{"compound": "Ti3Ni3Ga2B", "space_group": "No. 38", "method": "PBEsol", "unit-cell edge length a [Å]": 2.992, "b-axis lattice constant [Å]": 11.47, "lattice parameter c [Å]": 6.621, "density [g/cc]": 6.867, "average distance from each atom to its closest neighbor [Å]": 2.317}
{"compound": "MgMnTe2", "space_group": "No. 115", "system": "+2.4% [001] uniaxial strain", "method": "PBE", "unit-cell edge length a [Å]": 4.476, "lattice parameter c [Å]": 6.548, "density [g/cc]": 4.234, "average distance from each atom to its closest neighbor [Å]": 2.752, "minimum first-shell distance around Te [Å]": 2.730, "d_max from Te to its first coordination shell [Å]": 2.817}
{"compound": "TaMo3S8", "space_group": "No. 187", "method": "r²SCAN+D3(BJ)", "unit-cell edge length a [Å]": 3.209, "lattice parameter c [Å]": 24.54, "density [g/cc]": 5.502, "average distance from each atom to its closest neighbor [Å]": 2.417}
{"compound": "Li2Ag3", "space_group": "No. 139", "method": "PBEsol", "unit-cell edge length a [Å]": 3.211, "lattice parameter c [Å]": 14.93, "density [g/cc]": 7.282, "average distance from each atom to its closest neighbor [Å]": 2.680, "minimum first-shell distance around Li [Å]": 2.670, "d_max from Li to its first coordination shell [Å]": 3.211}
{"compound": "CaCd2P2", "space_group": "P-3m1", "method": "PBEsol", "unit-cell edge length a [Å]": 4.246, "lattice parameter c [Å]": 6.928, "density [g/cc]": 5.018, "average distance from each atom to its closest neighbor [Å]": 2.668, "expt.": "a = 4.277, c = 7.031 Å (diffraction), density = 4.87 g/cm³ (CaAl2Si2 type, X-ray density, X-ray diffraction)"}
{"compound": "MgSnN2", "space_group": "R3m", "method": "PBE", "unit-cell edge length a [Å]": 3.439, "lattice parameter c [Å]": 16.97, "density [g/cc]": 4.902, "average distance from each atom to its closest neighbor [Å]": 2.066, "minimum first-shell distance around Sn [Å]": 2.010, "d_max from Sn to its first coordination shell [Å]": 2.161}
{"compound": "hexagonal nickel selenide", "space_group": "No. 194", "system": "biaxial ε_∥ = +1%, (11-20) plane", "method": "LDA", "unit-cell edge length a [Å]": 3.637, "lattice parameter c [Å]": 5.091, "density [g/cc]": 7.926, "average distance from each atom to its closest neighbor [Å]": 2.437, "minimum first-shell distance around Ni [Å]": 2.437, "d_max from Ni to its first coordination shell [Å]": 2.546, "expt.": "unstrained NiSe (NiAs type, P63/mmc): a = 3.667, c = 5.341 Å; unstrained NiSe (hexagonal, P63/mmc): density = 7.2 g/cm³ (298 K)"}
{"compound": "PdCrO2", "space_group": "C2/m", "method": "PBEsol", "unit-cell edge length a [Å]": 4.858, "b-axis lattice constant [Å]": 2.927, "lattice parameter c [Å]": 6.278, "density [g/cc]": 7.306, "average distance from each atom to its closest neighbor [Å]": 1.966, "interaxial angle β in the conventional cell [deg]": 104.2}
{"compound": "HfZr2S6", "space_group": "No. 164", "system": "at 2 GPa", "method": "PBE", "unit-cell edge length a [Å]": 4.713, "lattice parameter c [Å]": 8.839, "density [g/cc]": 5.403, "average distance from each atom to its closest neighbor [Å]": 2.544, "avg. NN distance at the S site (4 neighbors) [Å]": 2.699}
{"compound": "Ag2Cu3NiSn2", "space_group": "No. 6", "method": "LDA", "unit-cell edge length a [Å]": 4.720, "b-axis lattice constant [Å]": 4.328, "lattice parameter c [Å]": 5.685, "density [g/cc]": 10.05, "average distance from each atom to its closest neighbor [Å]": 2.616, "interaxial angle β in the conventional cell [deg]": 90.22}
{"compound": "Li2MnV3O8", "space_group": "No. 160", "system": "at 4 GPa", "method": "PBE", "unit-cell edge length a [Å]": 5.749, "lattice parameter c [Å]": 14.62, "density [g/cc]": 4.163, "average distance from each atom to its closest neighbor [Å]": 1.930, "minimum first-shell distance around Li [Å]": 1.897, "d_max from Li to its first coordination shell [Å]": 2.077}
{"compound": "V4Sn2O9F2", "space_group": "No. 12", "method": "PBE+U", "unit-cell edge length a [Å]": 14.49, "b-axis lattice constant [Å]": 3.912, "lattice parameter c [Å]": 10.26, "interaxial angle β in the conventional cell [deg]": 132.2}
{"compound": "Mo3ReS4Se4", "space_group": "No. 156", "method": "PBE+D3(BJ)", "unit-cell edge length a [Å]": 3.197, "lattice parameter c [Å]": 24.75, "density [g/cc]": 6.961, "average distance from each atom to its closest neighbor [Å]": 2.450, "minimum first-shell distance around Mo [Å]": 2.402, "d_max from Mo to its first coordination shell [Å]": 2.519}
{"compound": "Si5C3Ge2", "space_group": "No. 160", "method": "PBEsol", "unit-cell edge length a [Å]": 3.241, "lattice parameter c [Å]": 44.51, "density [g/cc]": 3.958, "average distance from each atom to its closest neighbor [Å]": 1.990, "minimum first-shell distance around Ge [Å]": 2.303, "d_max from Ge to its first coordination shell [Å]": 2.403}
{"compound": "Au3CuSn4", "space_group": "No. 164", "method": "PBE", "unit-cell edge length a [Å]": 4.368, "lattice parameter c [Å]": 10.96, "density [g/cc]": 10.35, "average distance from each atom to its closest neighbor [Å]": 2.763}
{"compound": "Sn2SiGeSe8", "space_group": "No. 2", "method": "PBEsol", "unit-cell edge length a [Å]": 6.421, "b-axis lattice constant [Å]": 6.483, "lattice parameter c [Å]": 7.074, "density [g/cc]": 5.502, "average distance from each atom to its closest neighbor [Å]": 2.521, "minimum first-shell distance around Se [Å]": 2.363}